When Mn substituting for Co in CoSn2 in I4/mcm (1 in 8) is calculated with r2SCAN (remark: doubtful), the substitutional energy is -0.41 eV.
When the (11$\bar{2}$0) face of HfZrB$_{4}$ in P6/mmm (film thickness 7.9 Å) is calculated with HSE06, the vacuum work function is 4.17 eV.
We ran r2SCAN+SOC on the (11$\bar{2}$0) face of yttrium hypocarbide in P$\bar{3}$m1 (film thickness 3.5 Å) and found that its vacuum work function is 2.40 eV. Measurements on Y2C (R-3m) find a work function of 2.9 eV (polycrystal, photoelectron spectroscopy).
We ran PET-OMat-S (machine-learned potential) on Zr$_{6}$CoRu$_{3}$Sn$_{6}$ in P$\bar{6}$ and found that its isotropic shear modulus μ (Hill approximation) is 54.54 GPa, its Hill-averaged Young's modulus is 141.4 GPa, its maximum phonon frequency at Γ (simulation cell) is 217.5 cm-1, its energy relative to the composition-weighted average of Zr$_{3}$Co$_{2}$Sn$_{3}$ and Zr$_{3}$Ru$_{2}$Sn$_{3}$ in their P$\bar{6}$2m forms is -0.696 meV atom⁻¹, its Poisson's ratio (Voigt–Reuss–Hill average) is 0.296 and its longitudinal wave velocity of the polycrystalline aggregate is 4.745 km s⁻¹.
When the (001) face of In$_{4}$Bi in C2/m (film thickness 5.5 Å) is calculated with PBEsol (remark: doubtful), the vacuum work function is 3.89 eV.
When a neutral H interstitial in La2Ir4AlSn3 in P-4m2 (30-atom cell, from the pure elements) is calculated with PET-MAD-S 1.6 (machine-learned potential), the energy of formation is -0.31 eV.
When HfZr$_{3}$N in Pm$\bar{3}$m is calculated with HSE12, the D(E) averaged from about 0.4 eV below to about 0.4 eV above E$_{F}$ is 0.615 states/eV per atom.
When Lu2Si2O7 in C2/m is calculated with LC-ωPBE, the calculated largest energy gap near the Fermi level is 12.01 eV and the calculated highest occupied to lowest unoccupied eigenvalue gap is 12.01 eV. Measurements on Lu2Si2O7 (C2/m) find an optical gap of 7.15 eV (10 K, exciton peak in synchrotron VUV luminescence excitation).
When a two-dimensional structure of SbSeCl in C2/m (1 monolayer) is calculated with r2SCAN+D3(BJ), the valence band maximum below the vacuum level is 6.27 eV.
We ran r2SCAN on Cu substituting for Fe in FeCo3Ga2 in P4/mmm (1 in 4) (remark: doubtful) and found that its maximum local spin moment is 3.070 μ_B.
When K$_{2}$AgAuS$_{2}$ in C2/m is calculated with PBEsol, the enthalpy of formation is -0.70 eV/atom.
We ran MS-B86bl on the (110) face of WFe$_{2}$Al in P4/mmm (film thickness 16.1 Å) (remark: doubtful: it includes the strain energy of another functional's geometry) and found that its surface energy γ is 2.54 J m⁻².
We ran r2SCAN on Hf$_{5}$Si$_{4}$ in P6$_{3}$/mcm and found that its D(E) averaged from about 0.4 eV below to about 0.4 eV above E$_{F}$ is 0.407 states/eV per atom.
When the neutral V$_\text{Se}$ defect (site 1 of 4) in Cd$_{5}$ZnSe$_{4}$Te$_{2}$ in Cm (36 atoms per supercell, pure elements as reference) is calculated with SOGGA (remark: doubtful: it includes the strain energy of another functional's geometry), the energy of formation is 2.93 eV.
When the W$_\text{V}$ defect in BaVS$_{2}$O$_{8}$ in R$\bar{3}$ (on 1 of 4 sublattice sites) is calculated with PBEsol, the total spin magnetic moment of the cell is 11 μ_B and the maximum local spin moment is 2.366 μ_B.
When Sc substituting for Cu in Ba2CuO3 in Immm (1 in 5) is calculated with HSE06 (remark: doubtful: it includes the strain energy of another functional's geometry), the substitutional energy is -5.59 eV.
When the Sn$_\text{As}$ defect in H$_{2}$CuFe$_{2}$As$_{2}$O$_{10}$ in P$\bar{1}$ (on 1 of 4 sublattice sites) is calculated with r2SCAN (remark: not the ground state), the cell parameter a is 5.186 Å, the b-axis length is 5.291 Å, the unit cell dimension c is 7.593 Å, the mean distance between the dopant and its 4 nearest neighbours is 1.949 Å and the volume change per atom is 1.525 %.
We ran PBEsol on a neutral Mg vacancy (7-fold site) in Mg4PdAg2 in R-3m (28-atom cell) and found that its D(E) averaged from about 0.4 eV below to about 0.4 eV above E$_{F}$ is 0.359 states/eV per atom.
We ran r2SCAN+D3(BJ) on the Bi$_\text{Sn}$ defect (next to 1 S and 5 Se) in VSnS$_{2}$Se$_{2}$ in Pm (with 12.5% bismuth) (remark: doubtful: the cells may differ in a second way, such as a distortion that only some of them made, so their differences needn't come from the stated change) and found that its D(E) averaged from about 0.4 eV below to about 0.4 eV above E$_{F}$ is 0.385 states/eV per atom, its spin polarization around the Fermi energy is 61.40 %, its total spin magnetic moment of the cell is 7.218 μ_B and its maximum local spin moment is 1.384 μ_B.
We ran PBEsol on the Na$_\text{Zr}$ defect (site 1 of 2) in Hf$_{2}$Zr$_{2}$NbN$_{5}$ in C2 (on 1 of 6 sublattice sites) and found that its substitutional energy is 2.15 eV.
When the neutral Co$_\text{Fe}$ defect in TiFe$_{2}$Co$_{5}$ in I4/mmm (supercell of 32 atoms) is calculated with r2SCAN (remark: doubtful), the D(E) averaged from about 0.4 eV below to about 0.4 eV above E$_{F}$ is 0.759 states/eV per atom, the spin polarization around the Fermi energy is -26.23 %, the total spin magnetic moment of the cell is 52.95 μ_B and the maximum local spin moment is 3.053 μ_B.
We ran SG4 on the Lu$_\text{Nb}$ defect (12-fold site) in Nb$_{5}$Se$_{4}$ in I4/m (on 1 of 15 sublattice sites) and found that its D(E) averaged from about 0.4 eV below to about 0.4 eV above E$_{F}$ is 0.600 states/eV per atom.
When Zr$_{3}$In$_{2}$Al in P4/mmm is calculated with HISS, the atomic volume is 20.9 Å³/atom.
We ran r2SCAN on the (010) surface of Ca3Zn in Pnma (14.9 Å film) and found that its surface energy γ is 0.56 J m⁻².
We ran r2SCAN+SOC on a neutral Nb vacancy (site 1 of 3) in TaNb2C3 in C2/m (36-atom cell) and found that its D(E) averaged from about 0.4 eV below to about 0.4 eV above E$_{F}$ is 0.295 states/eV per atom.
When the (010) face of CdZn$_{3}$S$_{3}$Se in Cm (film thickness 3.9 Å) is calculated with HSE06, the calculated bandgap is 3.82 eV.
We ran HSE06+D3(BJ) on a neutral S monovacancy (site 1 of 6) in trigonal SnTiHfS6 in P3m1 (36-atom simulation cell) and found that its calculated highest occupied to lowest unoccupied eigenvalue gap is 0.117 eV.
We ran SOGGA on Sc$_{3}$Zn$_{4}$Si$_{2}$ in P$\bar{6}$2m (remark: doubtful: it includes the strain energy of another functional's geometry) and found that its enthalpy of formation is -0.62 eV/atom.
We ran WC on RhPt2Zn in I4/mmm and found that its D(E) averaged from about 0.2 eV below to about 0.2 eV above E$_{F}$ is 1.293 states/eV per atom, its average Fermi velocity is 2.177 10⁵ m/s and its maximum local spin moment is 0.000 μ_B.
When a neutral H vacancy (site 3 of 3) in MnC6N6H8O2 in C2/m (46-atom cell, from the pure elements) is calculated with rVV10, the energy of formation is 2.06 eV.
We ran r2SCAN+D4 on Sr$_{2}$Ag$_{2}$In in C2/c and found that its D(E) averaged from about 0.2 eV below to about 0.2 eV above E$_{F}$ is 0.598 states/eV per atom.
We ran AM05 on the neutral Mg$_\text{Co}$ defect (site 4 of 4) in Mg$_{3}$HfCo$_{8}$ in P3m1 (supercell of 36 atoms) and found that its D(E) averaged from about 0.4 eV below to about 0.4 eV above E$_{F}$ is 1.126 states/eV per atom, its spin polarization around the Fermi energy is -38.98 %, its total spin magnetic moment of the cell is 22.74 μ_B and its maximum local spin moment is 1.229 μ_B.